DFT results

At the DFT (LDA) level, CaZn2O3 in #71 shows a volume of 11.0 Å³ per atom.
At the DFT-PBEsol level, CdZn2O3 in #157 shows a volume of 13.1 Å³ per atom.
At the r²SCAN+rVV10 level, Ga5N4As in #44 shows a volume of 13.1 Å³ per atom.
At the PET-OMAD-S (machine-learned potential) level, CaMg2Sb2 in C2/m shows a volume of 27.7 Å³ per atom. In the lab, CaMg2Sb2 (P-3m1) shows a volume of 28.51 Å³/atom (diffraction).
At the DFT-r2SCAN level, TaAgCu4 in F-43m shows a volume of 13.2 Å³ per atom.
At the DFT-r2SCAN level, K3WO3F3 in R3 shows a volume of 17.1 Å³ per atom.
At the PET-OMAD-S+D3(BJ) (machine-learned potential) level, MgSnZn2O4 in Pmm2 shows a volume of 13.0 Å³ per atom.
According to BLYP, ZrAuGe2 in #129 has a volume of 19.8 Å³ per atom.
At the PET-OMat-S+D3(BJ) (machine-learned potential) level, SnBiTe3 in #148 shows a volume of 34.1 Å³ per atom.
According to CHGNet 0.3.0 (machine-learned potential), IrN2 in #14 (biaxially strained by +1.2% in the (010) plane) (remark: doubtful) has a volume of 9.4 Å³ per atom.
At the vdW-DF3-opt2 level, Zr3S2Te4 in #156 shows a volume of 27.4 Å³ per atom.
At the rev-vdW-DF2 level, Zr2SSeTe2 in #156 shows a volume of 27.4 Å³ per atom.